Calculated properties

CsSbCl6 (cesium hexachloroantimonate) [R-3] (-2.4% (0001) biaxial strain) was studied in DFT-r2SCAN, where its V/N equals 29.6 Å^3/atom. Ti2Ni2InBi [I-42d] was studied in DFT-PBEsol, where its hole effective mass (harmonic mean over directions) equals 0.906 m0, its Voigt–Reuss–Hill shear modulus equals 62.54 GPa, its VRH Young's modulus equals 161.1 GPa, its c11 equals 221.5 GPa, its c12 equals 80.32 GPa and its c13 equals 79.66 GPa. hexagonal osmium diboride was studied in rev-vdW-DF2, where its density of states within about 0.2 eV of the Fermi energy equals 0.333 states/eV per atom. CsLi2Sb [Amm2] was studied in DFT-r2SCAN, where its me* equals 0.28 m0. MgGeS2 [R-3m] was studied in DFT-PBEsol, where its lowest ω_opt(Γ) (< 0 if imaginary) equals 74.15 cm^-1. Ra4S3O [C2/m] was studied in r²SCAN+rVV10, where its V/N equals 31.5 Å^3/atom. Within BEEF-vdW, Ag2SiSeTe2 [Cmc2_1] (remark: doubtful: it includes the strain energy of another functional's geometry) is found to have an E_f of -0.09 eV/atom. Sr3Fe2O5 [Immm] (under 4 GPa) was studied in DFT-r2SCAN, where its a-axis length equals 3.478 Å, its b lattice parameter equals 3.885 Å, its length of lattice vector c equals 20.42 Å, its mass density equals 5.473 g/cm³, its avg. NN distance rNN equals 2.122 Å and its minimum first-shell coordination distance d_min of Fe equals 1.942 Å. Experiment gives Sr3Fe2O5 (Immm) a = 3.517, b = 3.954, c = 20.917 Å (synchrotron powder X-ray diffraction, on the paper's own axes). Within vdW-DF2, InSe (indium monoselenide) [C2/m] (-3% uniaxial deformation along [001]) (remark: doubtful: the k-points may have missed a band edge, or a crossing of bands) is found to have a calculated lowest direct bandgap of 0.624 eV. In the lab, unstrained InSe (layered) shows a smallest direct gap of 1.42 eV (optical). Sr2GeO4 [Ama2] was studied in DFT-PBEsol, where its ε(0) equals 13.5. NbTi3C2 [Pm] was studied in DFT-r2SCAN, where its E_f equals -0.72 eV/atom. Within PET-MAD-S 1.6 (machine-learned potential), Mg2HgSn [Fm-3m] is found to have a Voigt–Reuss–Hill shear modulus of 1.99 GPa, a VRH Young's modulus of 5.90 GPa, a c11 of 59.11 GPa, a c12 of 44.77 GPa, a c44 of 0.51 GPa and a Voigt-Reuss-Hill Poisson ratio ν_VRH of 0.480.